DFT results

Compound	Symmetry	System	Theory	Remark	Result	experiment
Al5C3N	P63/mmc	-1% uniaxial strain along [0001]	PBEsol	-	lowest zone-center optical phonon frequency (negative if imaginary) 87.86 cm^-1; average high-frequency dielectric constant 7.240; direction-averaged n(0) 2.691; optical anisotropy Δn (n_e − n_o) 0.143	-
SrBi₂	Cmcm	at the lattice parameters of CaBi₂	LDA	doubtful	D(E) averaged from about 0.2 eV below to about 0.2 eV above E_F 0.381 states/eV per atom	-
Fe₃Co₄Ni₂Si₃	P3̄m1	-	LDA	doubtful: it includes the strain energy of another functional's geometry	enthalpy of formation -0.33 eV atom⁻¹	-
Mn2Fe3Ni7	Fmmm	-	r2SCAN	-	net magnetic moment μ 1.70 Bohr magnetons per atom	-
CsPbI2Br perovskite	P4/mmm	-	PBEsol	-	enthalpy of formation -1.24 eV atom⁻¹	-
GaNiO₃	R3̄	-	PW91	not the ground state; doubtful: the run may have ended in a false, metastable or unconverged electronic or spin state	net magnetic moment μ 0.00 Bohr magnetons per atom	-
ScPtZn	Cmcm	-	PBEsol	-	mass density 10.10 g/cm^3; mean nearest-neighbor separation 2.662 Å; lattice parameter a 4.230 Å; length of lattice vector b 9.121 Å; c 5.208 Å; mean distance between the platinum site and the 11 closest atoms 2.799 Å	a = 4.253, b = 9.184, c = 5.233 Å (single crystal, single-crystal X-ray diffraction, on the paper's own axes)
YGaN₂	R3̄m	-	PBE	-	CBM effective mass 0.42 m₀	-
Mg₃Zn₅SSe₇	Pm	-	PBE0@PBE	-	calculated energy band gap 3.30 eV	-
Li₂CuN	P3m1	+1.5% uniaxial strain parallel to [112̄0]	PBEsol	-	lattice parameter a 3.625 Å; c 7.501 Å; mass density 3.523 g/cm^3; mean nearest-neighbor separation 1.979 Å; smallest first-neighbour distance of lithium 1.888 Å; longest center-to-vertex distance in the Li coordination polyhedron 2.494 Å	-
LiZn₂Al₂	P4/nmm	-	PBE	doubtful	D(E) averaged from about 0.2 eV below to about 0.2 eV above E_F 0.314 states/eV per atom	-
SrCuSb	F4̄3m	-	PBE+D3	-	V/N 25.2 Å³ per atom	-
Cu₂ZnSnO₄	P3̄m1	-	PBE	-	enthalpy of formation -0.81 eV atom⁻¹	-
TiHf2NbO8	P2	-1.5% uniaxial strain along [010]	PBEsol	-	longest center-to-vertex distance in the O coordination polyhedron 2.101 Å; avg. transverse strain ε_T 0.674 %	-
Mg₂TiSiO₆	R3	+2% uniaxial strain parallel to [0001]	PBE	-	lattice parameter a 4.948 Å; c 14.00 Å; mass density 3.703 g/cm^3; mean nearest-neighbor separation 1.876 Å; smallest first-neighbour distance of titanium 1.900 Å; longest center-to-vertex distance in the Ti coordination polyhedron 2.062 Å	-
Sn3Si5	Cmm2	-2% uniaxial strain along [100]	PBEsol	-	longest center-to-vertex distance in the Si coordination polyhedron 2.583 Å; avg. transverse strain ε_T 0.490 %	-
RuCo₃Si₄	R3	-4.5% uniaxial strain parallel to [11̄00]	SevenNet-0 (machine-learned potential)	-	V/N 11.3 Å³ per atom	-
trigonal Te	P3221	+0.8% uniaxial strain along [1-100]	SevenNet-l3i5 (machine-learned potential)	-	lowest zone-center optical phonon frequency (negative if imaginary) 55.88 cm^-1	-
Pb₂SSe	-	atomically thin sheet	r2SCAN	-	calculated direct band gap 1.691 eV	-
Zn3Pb5O8	P4mm	-	PBE+D3(BJ)	-	CBM effective mass 0.39 m₀	-
half-Heusler YPdBi	-	-	SevenNet-0 (machine-learned potential)	-	lowest zone-center optical phonon frequency (negative if imaginary) 116.6 cm^-1	-
Na₄BN₂Cl	P4/mmm	-	PBEsol	-	mass density 1.333 g/cm^3; mean nearest-neighbor separation 2.066 Å; lattice parameter a 4.792 Å; mean distance between the sodium site and the 2 closest atoms 2.402 Å	-
tetragonal CuI	-	-2% uniaxial strain parallel to [110]	r2SCAN+rVV10	-	lowest zone-center optical phonon frequency (negative if imaginary) -36.44 cm^-1	-
zinc-blende SiGe	F4̄3m	-	PBEsol	-	mass density 3.898 g/cm^3; mean nearest-neighbor separation 2.406 Å	-
ZnGeN2	P3m1	+0.8% biaxial strain in the (10-10) plane	revPBE+D3(BJ)	-	average in-plane stress (σ_xx + σ_yy)/2 (tensile > 0) 2.324 GPa	-
CuGaAsCl	I2₁2₁2₁	-	PBE	-	enthalpy of formation -0.27 eV atom⁻¹	-
wurtzite CdSe	P63mc	-	r2SCAN+D3(BJ)	-	single-crystal elastic constant C33 84.72 GPa; single-crystal elastic constant C44 12.47 GPa; ν (Hill average) 0.377; longitudinal sound velocity v_l (polycrystalline) 3.624 km/s; polycrystalline shear wave velocity 1.610 km/s; elastic-constant Debye temperature T_D 177.0 K	C33 = 83.55 GPa (hexagonal, single crystal, 298 K), C44 = 13.2 GPa (at room temperature, on a single crystal), Poisson's ratio = 0.37, longitudinal speed of sound = 3.57 km/s (single crystal, low temperature, resonant Brillouin scattering), transverse speed of sound = 1.54 km/s (300 K), Debye temperature = 181 K
MnS	Fm3̄m	-	PBEsol	not the ground state	mass density 4.764 g/cm^3; mean nearest-neighbor separation 2.475 Å; lattice parameter a 4.950 Å; mean distance between the manganese site and the 6 closest atoms 2.475 Å	a = 5.2 Å (face-centred cubic, X-ray diffraction); MnS (NaCl type, Fm-3m): density = 3.95 g/cm³
GaAlSb₂	P3m1	-	MACE-MPA-0+D3(BJ) (machine-learned potential)	-	V/N 28.8 Å³ per atom	-
Ga₆P₂AsSb₃	Pmm2	-	r2SCAN	-	V/N 24.8 Å³ per atom	-
NaFeV₂O₇	P2/c	-	PBE+U	-	lattice parameter a 8.900 Å; length of lattice vector b 4.992 Å; c 6.961 Å; conventional-cell β 112.4 deg	-
SnGe₃	Cm	-	PBEsol	-	smallest first-neighbour distance of germanium 2.445 Å; longest center-to-vertex distance in the Ge coordination polyhedron 2.654 Å	-